SnSi₅ [C2/m], under biaxial strain of +1.5% in the (100) plane by PET-MAD-S 1.6 (machine-learned potential) -> volume 22.8 Å³/atom
CaZn₂P₂ [P3̄m1] by r2SCAN+rVV10 -> calculated band gap 1.07 eV
Li₂CdMn₃O₈ [R3̄m] by PBE -> volume 11.5 Å³/atom
La₄MgOS₆ [P6₃mc], keeping the La₄MnOS₆ lattice by LDA -> calculated smallest direct gap 2.833 eV
SnSi₂O₆ [C222], +2% [010] uniaxial strain by PBEsol -> energy relative to the unstrained cell 0.940 meV/atom, uniaxial stress, positive in tension 1.008 GPa
MgZn₃O₄ [P3m1] by PBE0@PBE -> calculated smallest direct gap 3.678 eV; vs expt.: MgZn3O4 (alloy, P63mc): band gap 3.83 eV (film, optical absorption)
Co₃Ni₅Si₃Ge [Pm], +2.25% [001]/[100] shear strain by LDA -> calculated band gap 0.00 eV
NaCl-type strontia by PBE0@PBE -> calculated smallest direct gap 5.860 eV; vs expt.: smallest direct gap 5.79 eV (at X, at an unstated temperature, by optical measurements, on a single crystal)
W₂S₃Se, 2D form by PBE0@PBE (remark: doubtful) -> ionization energy 6.34 eV
Bi₂AuCuS₄ [Pm] by MACE-MPA-0 (machine-learned potential) -> volume 23.4 Å³/atom
ScIn₃O₆ [R3] by PBEsol -> density 6.506 g/cm³, mean distance to the nearest neighbour 2.098 Å, lattice constant a 5.448 Å, lattice constant c 14.46 Å, mean distance from the Sc site to its 6 nearest neighbours 2.124 Å
Au₃AgCu₄Sn₄ [Amm2] by revPBE -> density of states within about 0.4 eV of the Fermi level 0.317 states/eV per atom
V₃GaO₆ [R3] by PBE -> formation energy -1.94 eV/atom
PbSiCl₆ [P312], +0.75% [112̄0]/[0001] shear strain by MACE-MPA-0+D3(BJ) (machine-learned potential) -> energy relative to the unstrained cell 0.004 meV/atom, shear stress 0.006 GPa
ZrTiGe2 [P4/mmm] by PET-OMAD-S (machine-learned potential) -> lowest optical phonon at the zone centre (negative if imaginary) 70.70 cm⁻¹
In₂Al₃NP₄ [R3m], pressurized to 6 GPa by r2SCAN -> volume 19.1 Å³/atom
CuFeCl4 [Cmmm] by PBEsol -> formation energy -0.68 eV/atom
sphalerite-type cadmium(II) telluride by PBEsol+D3(BJ) -> shear modulus (Hill average) 12.84 GPa, Young's modulus (Hill average) 35.29 GPa, energy relative to the wurtzite structure -3.47 meV/atom, Poisson's ratio (Hill average) 0.375, longitudinal speed of sound in a polycrystal 3.268 km/s; vs expt.: shear modulus 14.2 GPa, Young's modulus 36.52 GPa (cubic), Poisson's ratio 0.41 (zincblende), longitudinal speed of sound 3.4 km/s (zincblende, 300 K)
InHgO [Cmme] by PBE -> formation energy -0.12 eV/atom
CsSn₄As₃ [P4/mmm] by PBE (remark: doubtful) -> density of states within about 0.2 eV of the Fermi level 0.240 states/eV per atom
MgZnO₂ [P3m1] by LDA+U -> volume 11.5 Å³/atom
Ge2As2Te5 [P-3m1] by HSE06@PBE -> calculated smallest direct gap 0.621 eV
lanthanum orthotantalate [P4̄m2] by PBE (remark: doubtful) -> mean electron effective mass 0.87 m_e
Nb₂Se₅ [Pbam] by r2SCAN -> volume 30.3 Å³/atom
Ca₃In [Fm3̄m], under biaxial strain of +2% in the (001) plane by MACE-MPA-0 (machine-learned potential) -> volume 32.4 Å³/atom
boron nitride [P6̄m2] by GW (G0W0@PBE) -> calculated band gap 5.96 eV; vs expt.: optical gap 6.04 eV (deep-UV cryogenic micro-photoluminescence of the exciton)
AuBiO₂ [P4mm] by r2SCAN (remark: doubtful: it includes the strain energy of another functional's geometry) -> formation energy -0.35 eV/atom
titanium orthosilicate [P2], under biaxial strain of -3% in the (100) plane by PBEsol -> volume 15.0 Å³/atom
Zr₂VRu₃Si₃ [Amm2] by RPBE (remark: doubtful: it includes the strain energy of another functional's geometry) -> formation energy -0.77 eV/atom
AlGaAs2 [P-4m2], +0.8% biaxial strain in the (001) plane by PBEsol (remark: doubtful) -> static dielectric constant 13.9
Tl2Y2S3O [Pm] by r2SCAN+rVV10 -> hole mass (harmonic mean over directions) 0.427 m_e
KLiSe [P4/nmm], +0.8% [100] uniaxial strain by r2SCAN+D3(BJ) -> volume 23.7 Å³/atom; vs expt.: unstrained KLiSe (P4/nmm): volume 24.62 Å³/atom (diffraction)